CsVI3 in P63/mmc, No. 194, transition: Néel / r2SCAN linear response, Monte Carlo / Néel point calculated by the linear-response method 43 K; vs measured: Néel temperature 34.8 K (by neutron scattering)
AuAl in Pnma / DFT (r2SCAN) / density ρ 10.77 g cm⁻³ / energy above the lowest-energy combination of other phases 0 meV per atom / atomisation energy per atom 3.91 eV per atom / density of states at the Fermi energy 0.22 per eV per atom; vs measured: AuAl (monoclinic B31, P21/m): density 10.7 g/cm³
Sc2TiBe3 in P63/mmc, No. 194 / DFT (r2SCAN) / density ρ 3.08 g cm⁻³ / energy above the lowest-energy combination of other phases 189 meV per atom / atomisation energy per atom 4.00 eV per atom / density of states at the Fermi energy 0.86 per eV per atom
distrontium silicide (Sr2Si) in P4/nmm, No. 129 / DFT (PBE) / net spin moment 0.00 μB per atom
Ti3Re3Si2B in P-62m / DFT (PBE) / net spin moment 0.00 μB per atom
SrZn2Sn2 in P21/m, No. 11 / DFT (r2SCAN) / net spin moment 0.00 μB per atom
MnWMoO6 in Pc, No. 7 / r2SCAN+U / atomic volume 11.6 Å³ per atom
Be3MnO5 in P31m / r2SCAN+U / density ρ 3.83 g cm⁻³ / energy above the lowest-energy combination of other phases 61 meV per atom
Li3V2O5 in P21/m / r2SCAN+U / energy above the lowest-energy combination of other phases 14 meV per atom
BaHgSe2 in Pa-3, No. 205 / hybrid DFT (HSE06) / calculated smallest valence-to-conduction band separation at the same k-point 3.21 eV; vs measured: BaHgSe2 (Pmc21): band gap 1.56 eV (optical diffuse reflectance spectroscopy)
In3GaS4 in P1 / DFT (PBE) / density ρ 4.21 g cm⁻³ / energy above the lowest-energy combination of other phases 24 meV per atom / atomisation energy per atom 3.27 eV per atom
4H-strontium manganite in P63/mmc, No. 194 / r2SCAN+U / density ρ 5.42 g cm⁻³ / energy above the lowest-energy combination of other phases -31 meV per atom
Ba2TaO3N in P4/nmm, No. 129 / DFT (PBE) / calculated electronic band gap 1.10 eV
VAsO4 in I41md, No. 109 / r2SCAN+U / density ρ 5.37 g cm⁻³ / energy above the lowest-energy combination of other phases 22 meV per atom
K3Ag3As2 in R-3m, No. 166 / HSEsol / calculated electronic band gap 1.67 eV
U5CAs2S2 in C2/m, No. 12 / DFT (r2SCAN) / net spin moment 0.00 μB per atom
Cs2MnCl4F2 in I4/mmm, No. 139 / r2SCAN+rVV10 / maximum atomic magnetic moment μ_max 2.52 μB / magnetisation μ_0M 0.00 T / energy of the lowest non-ferromagnetic order relative to the ferromagnetic state -3 meV per magnetic atom
MnNiP in Pnma, No. 62 / DFT (r2SCAN) / net spin moment 0.00 μB per atom
CsLaSe2 in R-3m, No. 166 / hybrid DFT (HSE06) / calculated electronic band gap 2.90 eV
tungsten oxytetrachloride (WOCl4) in I4, No. 79 / r2SCAN+rVV10 / density ρ 4.09 g cm⁻³ / energy above the lowest-energy combination of other phases -37 meV per atom / atomisation energy per atom 4.19 eV per atom; vs measured: density 3.95 g/cm³ (tetragonal)
BaPt2Cd3 in P6/mmm, No. 191, ISPIN = 1 / DFT (r2SCAN) / atomic volume 23.2 Å³ per atom
Al(SeO3)Br·6H2O in R3, No. 146 / r2SCAN+rVV10 / density ρ 2.55 g cm⁻³ / energy above the lowest-energy combination of other phases 37 meV per atom / atomisation energy per atom 3.78 eV per atom
LiRhCd2 in Fm-3m, No. 225 / DFT (r2SCAN) / formation energy from the elements -0.29 eV per atom
LiRhIn2 in Fm-3m, No. 225 / DFT (r2SCAN) / formation energy from the elements -0.50 eV per atom
Ba6EuS7 in R-3 / DFT (PBE) / formation energy from the elements -2.12 eV per atom
Cr3MnB4 in Pmm2, No. 25 / DFT (PBE) / formation energy from the elements -0.51 eV per atom
CoNiSi in P63/mmc, No. 194 / DFT (r2SCAN) / density ρ 7.55 g cm⁻³ / density of states at the Fermi energy 0.41 per eV per atom
RbLaS2 in R-3m / r2SCAN+rVV10 / density ρ 3.95 g cm⁻³ / energy above the lowest-energy combination of other phases -144 meV per atom / atomisation energy per atom 4.99 eV per atom
BaAgCuS2 in I-4m2, No. 119 / DFT (r2SCAN) / density ρ 5.89 g cm⁻³ / energy above the lowest-energy combination of other phases 92 meV per atom / atomisation energy per atom 3.96 eV per atom
Fe2NiIr in P4/mmm, No. 123 / DFT (r2SCAN) (remark: the magnetic order is undecided) / maximum atomic magnetic moment μ_max 3.23 μB / magnetisation μ_0M 1.82 T / abs((N_↑ − N_↓)/(N_↑ + N_↓)) at E_F 51 % / energy of the lowest non-ferromagnetic order relative to the ferromagnetic state 4 meV per magnetic atom
hafnium selenite (Hf(SeO3)2) in P21/c, No. 14 / r2SCAN+rVV10 / atomic volume 15.2 Å³ per atom
LuSc2Hf6 in C2/m, No. 12 / DFT (r2SCAN) / formation energy from the elements 0.03 eV per atom